ThNi in Pnma by r²SCAN+rVV10 -> maximum atomic magnetic moment μ_max 0.05 Bohr magnetons, μ_0M_s 0.04 T, magnitude of the spin polarization at the Fermi level 14 %
DyCo3B2 in P6/mmm by DFT (r2SCAN) (remark: 4f moments left out) -> maximum atomic magnetic moment μ_max 0.61 Bohr magnetons, μ_0M_s 0.05 T, magnitude of the spin polarization at the Fermi level 6 %, energy by which FM order is favored over the best competing order -9 meV per magnetic atom [experiment: saturation moment per atom = 1.267 μB (5 K, SQUID magnetometry)]
Ac2RhSiAs in P4/nmm by DFT (r2SCAN) -> maximum atomic magnetic moment μ_max 0.11 Bohr magnetons, μ_0M_s 0.01 T, magnitude of the spin polarization at the Fermi level 13 %
LiGdOSe in R-3m by DFT (r2SCAN) -> maximum atomic magnetic moment μ_max 6.85 Bohr magnetons, μ_0M_s 0.00 T, energy by which FM order is favored over the best competing order -4 meV per magnetic atom
Ti4VSn3 in P-31m by DFT (r2SCAN) -> maximum atomic magnetic moment μ_max 1.41 Bohr magnetons, μ_0M_s 0.05 T, magnitude of the spin polarization at the Fermi level 21 %
Pa3PbB in Pm-3m by r²SCAN+rVV10 (remark: the magnetic order is undecided) -> maximum atomic magnetic moment μ_max 0.16 Bohr magnetons, μ_0M_s 0.07 T, magnitude of the spin polarization at the Fermi level 45 %, energy by which FM order is favored over the best competing order 3 meV per magnetic atom
MgTi2Rh in P4/nmm by DFT (r2SCAN) -> maximum atomic magnetic moment μ_max 0.81 Bohr magnetons, μ_0M_s 0.00 T, magnitude of the spin polarization at the Fermi level 0.0 %, energy by which FM order is favored over the best competing order -4 meV per magnetic atom
Fe8Co15B6 in Fm-3m by DFT (r2SCAN) -> maximum atomic magnetic moment μ_max 2.47 Bohr magnetons, μ_0M_s 1.78 T, magnitude of the spin polarization at the Fermi level 63 %, energy by which FM order is favored over the best competing order 32 meV per magnetic atom
VMoOsRh in P2/m by DFT (r2SCAN) (remark: the magnetic order is undecided) -> maximum atomic magnetic moment μ_max 0.24 Bohr magnetons, μ_0M_s 0.00 T, magnitude of the spin polarization at the Fermi level 0.0 %, energy by which FM order is favored over the best competing order -2 meV per magnetic atom
LiZr2Te3 in P6_3/mmc by r²SCAN+rVV10 -> maximum atomic magnetic moment μ_max 0.09 Bohr magnetons, μ_0M_s 0.02 T, magnitude of the spin polarization at the Fermi level 27 %
manganese(II) chloride (MnCl2) in Pmmn by r²SCAN+rVV10 -> maximum atomic magnetic moment μ_max 4.31 Bohr magnetons, μ_0M_s 0.00 T, energy by which FM order is favored over the best competing order -33 meV per magnetic atom
ordered CrAs0.5P0.5 in Pmma by DFT (r2SCAN) -> maximum atomic magnetic moment μ_max 2.66 Bohr magnetons, μ_0M_s 0.00 T, magnitude of the spin polarization at the Fermi level 0.0 %, energy by which FM order is favored over the best competing order -46 meV per magnetic atom
FeCo2Ni in Fm-3m by DFT (r2SCAN) -> maximum atomic magnetic moment μ_max 2.94 Bohr magnetons, μ_0M_s 1.87 T, magnitude of the spin polarization at the Fermi level 59 %, energy by which FM order is favored over the best competing order 198 meV per magnetic atom
LaZrAs in P4/nmm by DFT-PBE -> maximum atomic magnetic moment μ_max 0.16 Bohr magnetons, μ_0M_s 0.06 T, magnitude of the spin polarization at the Fermi level 1 %, energy by which FM order is favored over the best competing order 4 meV per magnetic atom
CoPt4CuAl2 in Amm2 by DFT (r2SCAN) -> maximum atomic magnetic moment μ_max 2.07 Bohr magnetons, μ_0M_s 0.24 T, magnitude of the spin polarization at the Fermi level 32 %, energy by which FM order is favored over the best competing order 31 meV per magnetic atom
Sr2MnFeO6 in R-3m by r²SCAN+U -> maximum atomic magnetic moment μ_max 3.59 Bohr magnetons, μ_0M_s 0.00 T, magnitude of the spin polarization at the Fermi level 0.0 %, energy by which FM order is favored over the best competing order -20 meV per magnetic atom